Simulation summary

Q: What does r²SCAN give for As1 Au1 C2 Ti4 (#187) (+4.5% uniaxial strain along [11-20])?
A: The mean lateral strain ε_lat is -1.359 %.

Q: What does HSE give for Bi1 Cs4 Li2 P1 (#38)?
A: The calculated lowest direct bandgap is 1.290 eV and the median energy of optical transitions is 3.494 eV.

Q: What does SOGGA give for delta-WC?
A: The average volume per atom is 10.3 A^3/atom.
As measured, it has a volume of 10.38 Å³/atom (300 K, diffraction).

Q: What does EV93 give for N2 Ni1 O1 Sr3 (#123) (+0.75% biaxial strain in the (001) plane)?
A: The calculated VBM–CBM gap is 0.59 eV.

Task: estimate the PET-OMat-S (machine-learned potential) result for Ag2 Cd1 Ge1 S3 Se1 (#8).
Answer: average volume per atom 24.5 A^3/atom

Q: What does HISS give for HfMo2Se2Te4 (P3m1) (remark: doubtful: so small a gap may close between the k-points)?
A: The calculated VBM–CBM gap is 0.08 eV.

Task: estimate the PET-OMat-S (machine-learned potential) result for Magnéli phase Ti9O17 (-1% biaxial strain in the (010) plane).
Answer: total energy per atom referenced to zero strain 2.234 meV/atom and mean biaxial stress (tension positive) -3.363 GPa

Q: What does LAK give for Mg1 Pb4 Se4 Te1 (#160)?
A: The orientationally averaged effective hole mass (harmonic average) is 0.173 m_0.